DFT results

Q: What does SOGGA give for Li$_3$AgTe (No. 176)?
A: The computed band gap is 0.00 eV.

Task: estimate the PBEsol result for Ca2Au3Ga (Pmm2).
Answer: E$_f$ -0.69 eV per atom

Q: What does LDA give for Ge5Si3 (Cm) (-2% biaxial strain in the (010) plane)?
A: The volume per atom is 20.8 A^3/atom.

Task: estimate the LDA result for LiTiNO (No. 187).
Answer: volume per atom 9.7 A^3/atom

Q: What does PBEsol give for wurtzite zinc telluride (No. 186) (remark: without LO-TO splitting)?
A: The top zone-centre optical mode is 183 cm⁻¹.
In experiments on ZnTe (zinc blende, F-43m), the highest zone-centre phonon is 177 cm⁻¹ (single crystal, 300 K, off-resonance Raman).

Q: What does MACE-MPA-0 (machine-learned potential) give for CrMoRu (No. 74)?
A: The volume per atom is 13.8 A^3/atom.

Q: What does PBEsol give for Hf$_6$N$_2$O (No. 162) (at p = 2.5 GPa)?
A: The volume per atom is 14.8 A^3/atom.

Q: What does LDA give for Cu$_2$ZnO$_4$ (No. 141) (remark: doubtful: it includes the strain energy of another functional's geometry)?
A: The E$_f$ is -0.91 eV per atom.

Q: What does r2SCAN+SOC give for Rh$_5$Sb$_3$ (No. 65)?
A: The E$_f$ is -0.23 eV per atom.

Q: What does WC give for InGaNAs (Pm) (remark: doubtful: it includes the strain energy of another functional's geometry)?
A: The E$_f$ is 0.05 eV per atom.

Q: What does LDA give for Ca$_2$PdCu (No. 225)?
A: The E$_f$ is -0.37 eV per atom.

Task: estimate the PBEsol result for ZrTiTa2Ge2 (I4mm).
Answer: density of states within about 0.4 eV of the Fermi energy 0.566 states/eV per atom and maximum zone-centre phonon frequency ω$_{max}$ of the modelled cell 269.6 cm⁻¹